Simulation summary

Q: What does vdW-DF2 give for Cu2 Ge1 La2 Mg2 Si3 [C2]?
A: The average volume per atom is 21.0 Å³ per atom.

Task: estimate the r2SCAN+SOC result for PbGe2 [P-3m1] (on the lattice of SnGe2).
Answer: density of states within about 0.2 eV of the Fermi energy 0.101 states/eV per atom

Q: What does vdW-DF-cx give for Ta2Mo4C3N3 [P3m1]?
A: The density of states within about 0.4 eV of the Fermi energy is 0.384 states/eV per atom.

Task: estimate the AM05 result for Nb1 V1 W1 Zr1 [F-43m].
Answer: density of states within about 0.2 eV of the Fermi energy 1.490 states/eV per atom and mean magnitude of the group velocity on the Fermi surface 4.278 10⁵ m/s

Task: estimate the evGW0@r2SCAN result for ordered Ge0.5Si0.5O2 [Cmmm].
Answer: computed bandgap 6.35 eV

Task: estimate the MACE-MPA-0 (machine-learned potential) result for Mo1 Nb4 Ta1 [Cmmm].
Answer: average volume per atom 17.8 Å³ per atom

Task: estimate the mBEEF result for Ni1 Pt2 Ru3 [P4/mmm] (+0.75% biaxial strain parallel to (100)).
Answer: average volume per atom 13.3 Å³ per atom

Measurements on unstrained Hf1 O4 Si1 (I41/amd) find a highest zone-centre phonon of 1018 cm⁻¹ (Raman spectroscopy).
Q: What does DFT (PBEsol) give for Hf1 O4 Si1 [I4_1/amd] (+1% biaxial strain parallel to (001)) (remark: without LO-TO splitting)?
A: The highest-frequency Γ mode without LO–TO splitting is 994 cm^-1.

Q: What does GLLB-SC give for PbZn3Se2Te2 [Cm]?
A: The electron effective mass is 0.17 m_0.

Task: estimate the r2SCAN meta-GGA result for Ni5 Pd1 Ti2 [C222].
Answer: density of states within about 0.4 eV of the Fermi energy 0.890 states/eV per atom, highest zone-center phonon frequency of the computed cell 277.9 cm^-1 and enthalpy of mixing ΔH_mix from the I4/mmm end members TiPd3 and TiNi3 31.59 meV atom⁻¹

Task: estimate the revTPSS result for ZrWGe [P-62m] (on the lattice of TiWGe).
Answer: density of states within about 0.2 eV of the Fermi energy 0.855 states/eV per atom

Q: What does DFT (PBEsol) give for As2 Nb1 Si2 Zr1 [P4mm] (remark: without LO-TO splitting)?
A: The highest-frequency Γ mode without LO–TO splitting is 383 cm^-1.

Task: estimate the rMS-RPBEl result for B1 Cu4 Ni2 Ti2 [I4/mmm].
Answer: density of states within about 0.2 eV of the Fermi energy 1.055 states/eV per atom

Task: estimate the DFT (PBEsol) result for Cu2 Ta1 W1 [Pm].
Answer: lowest optical phonon frequency at Γ (imaginary shown as negative) 75.60 cm^-1, electron-phonon interaction constant lambda 0.390 and electronic mean free path at room temperature 6.579 nm

Experimentally, LiTaO3 (R3c) at ambient pressure has a band gap of 4.8 eV (powder, UV-vis diffuse reflectance).
Q: What does r2SCAN meta-GGA give for LiNbO3-type LiTaO3 (pressurized to 10 GPa)?
A: The computed bandgap is 4.60 eV.

Task: estimate the MS2 result for Sc1 Se3 Si1 [R-3] (remark: doubtful: it includes the strain energy of another functional's geometry).
Answer: ΔEf -1.13 eV atom⁻¹

Q: What does PET-MAD-S 1.6 (machine-learned potential) give for Al2 As2 In3 P3 [R3m] (pressurized to 1.5 GPa)?
A: The average volume per atom is 24.1 Å³ per atom.

Task: estimate the DFT (PBEsol) result for Ga2 V2 Y1 [I4/mmm] (pressurized to 5 GPa).
Answer: density of states within about 0.2 eV of the Fermi energy 0.944 states/eV per atom

Q: What does HLE16 give for F6 I1 Rb1 [R-3] (remark: doubtful)?
A: The electron effective mass is 5.52 m_0.

Task: estimate the DFT (PBEsol) result for Ag2 Sr1 Te2 [I4/mmm].
Answer: average volume per atom 26.5 Å³ per atom

Task: estimate the HSE06 hybrid DFT result for ordered Ga0.6In0.4Bi [I-4m2] (+2.4% biaxial strain parallel to (100)).
Answer: computed bandgap 0.00 eV

Task: estimate the mBEEF result for Ge2 Pb1 Sn1 Te6 [P312] (-1% biaxial strain parallel to (0001)).
Answer: density of states within about 0.2 eV of the Fermi energy 0.292 states/eV per atom

Task: estimate the HISS result for ordered ZrS1.75Te0.25 [R3m] (keeping the Sn4S7Te lattice).
Answer: computed bandgap 1.02 eV

Q: What does r2SCAN meta-GGA give for Ba1 La4 O10 Sr1 Zn2 [I422]?
A: The one-third of the trace of the high-frequency dielectric tensor is 4.398, the orientationally averaged refractive index in the long-wavelength limit is 2.097 and the birefringence n∥ − n⊥ relative to the optic axis is -0.037.

Task: estimate the GW (G0W0 from PBEsol) result for Cu2 Ga1 In1 Se4 [I-4].
Answer: computed minimum direct band gap 2.251 eV

Task: estimate the PET-MAD-S 1.6 (machine-learned potential) result for Ba2 F2 P1 Sb1 Zn2 [P4mm].
Answer: Voigt–Reuss–Hill shear modulus 28.75 GPa, Young's modulus (Voigt–Reuss–Hill average) 72.65 GPa, stiffness matrix element C11 103.4 GPa, stiffness matrix element C12 19.56 GPa, stiffness matrix element C13 36.97 GPa and stiffness matrix element C33 69.57 GPa

Q: What does HSE06 hybrid DFT give for Ca1 N2 Sn1 [I-42d] (remark: doubtful: the cell is unstable against strain in DFT)?
A: The Voigt–Reuss–Hill shear modulus is 32.97 GPa, the Young's modulus (Voigt–Reuss–Hill average) is 88.18 GPa, the stiffness matrix element C11 is 237.8 GPa, the stiffness matrix element C12 is 69.11 GPa, the stiffness matrix element C13 is 88.73 GPa and the stiffness matrix element C33 is 71.35 GPa.

Task: estimate the r2SCAN meta-GGA result for ordered Hf0.5Ti0.5Ag [P4mm].
Answer: basal-plane resistivity due to electron-phonon scattering at room temperature 16.17 micro-ohm cm, c-axis electron-phonon resistivity at room temperature 26.67 micro-ohm cm, electron-phonon interaction constant lambda 0.262 and electronic mean free path at room temperature 7.838 nm

Task: estimate the r2SCAN+D3(BJ) result for Hf2 S4 Se1 Te1 Zr1 [Cm].
Answer: average volume per atom 24.8 Å³ per atom

Q: What does optB88-vdW give for B2 Hf1 Mo1 [Amm2]?
A: The average volume per atom is 11.5 Å³ per atom.

Q: What does DFT (PBEsol) give for MgBe2ZnS4 [P-42m] (remark: without LO-TO splitting)?
A: The highest-frequency Γ mode without LO–TO splitting is 559 cm^-1.

Task: estimate the r2SCAN meta-GGA result for Lu2 Mn3 Ni1 Si4 [C222] (remark: doubtful).
Answer: average volume per atom 15.1 Å³ per atom